Compound & Symmetry & System & Method & Result & lab value \\
\hline
ordered Sn₀.₅Ge₀.₅Te & Fdd2 & (100)-oriented surface, 10.8 Å thick film & DFT-LDA & theoretical lowest direct bandgap 0.207 eV & - \\
Pb₆S₅Te & C2/m & - & r2SCAN meta-GGA & theoretical lowest direct bandgap 0.723 eV & - \\
ordered Cs₀.₅Li₀.₅Cl & P4/nmm & (001)-oriented surface, 9.4 Å thick film & HSE06 hybrid DFT & theoretical lowest direct bandgap 6.202 eV & - \\
indium titanium oxide (In₂TiO₃) & Pnma & (100)-oriented surface, 12.0 Å thick film & HSE06 hybrid DFT & theoretical lowest direct bandgap 1.802 eV & - \\
ytterbium(II) bromide (YbBr₂) & Pbca & (010)-oriented surface, 13.5 Å thick film & r2SCAN meta-GGA & theoretical lowest direct bandgap 0.821 eV & - \\
InAl2P3 & Cc & (010) surface, 5.9 Å film & HSE06 hybrid DFT & theoretical lowest direct bandgap 1.342 eV & - \\
ThNF & R-3m & (10-10) surface, 3.4 Å film & sX-LDA & theoretical lowest direct bandgap 1.774 eV & bulk ThNF (R-3m): band gap 3.0 eV (approximate experimental value) \\
lanthanum scandate (LaScO₃) & P6̄m2 & (112̄0)-oriented surface, 11.9 Å thick film & HSE06 hybrid DFT & theoretical lowest direct bandgap 2.701 eV & bulk LaScO3 (Pnma): band gap 6.0 eV (onset of optical conductivity) \\
ordered Hf₀.₂₅Zr₀.₇₅S₂ & R3̄m & nanosheet, 2-layer-thick film & HSE12 & theoretical lowest direct bandgap 2.151 eV & - \\
Ba₂AgSbO₆ & I4/m & (100)-oriented surface, 8.4 Å thick film & HSE03 & theoretical lowest direct bandgap 1.228 eV & - \\
BiSbSeTe2 & R-3m & - & HSE06+D3(BJ) & theoretical lowest direct bandgap 0.488 eV; harmonic average of the effective mass of holes over crystal directions 0.158 m_0 & - \\
Bi₂SeO₆ & Ccce & (110)-oriented surface, 10.7 Å thick film & HSE06 hybrid DFT & theoretical lowest direct bandgap 4.107 eV & - \\